Calculations on TiMoSi4 [F222] (+1.5% uniaxial strain along [001]) with GGA-PBE yield a unit-cell edge length a of 4.676 Å, a unit-cell parameter b of 8.238 Å, a c-axis lattice parameter of 8.689 Å, a D_calc of 5.084 g/cm3, an average nearest-neighbor distance ⟨dNN⟩ of 2.542 Å and a minimum distance from Ti to its nearest neighbors of 2.576 Å.
Measurements on unstrained Na2SO4 (Fddd) find a volume of 12.67 Å³/atom (diffraction). Calculations on thenardite (Na2SO4) [Fddd] (+3% biaxial strain in the (001) plane) with GGA-PBEsol yield a V/N of 13.4 Å3/atom.
With r²SCAN, we obtain for Sc2In [P63/mmc] (-1.2% biaxial strain in the (10-10) plane) a near-Fermi-level density of states (DOS, window half-width ≈ 0.2 eV) of 1.303 states/eV per atom, a strain energy of 2.709 meV atom⁻¹ and a mean biaxial stress (tension positive) of -1.619 GPa.
Experiment gives NbN (phase not stated) a formation enthalpy of -235.1 kJ/mol (298 K). With MS2, we obtain for anti-NiAs-type niobium mononitride (NiAs-type input structure) (remark: doubtful: it includes the strain energy of another functional's geometry) a heat of formation of -1.09 eV per atom.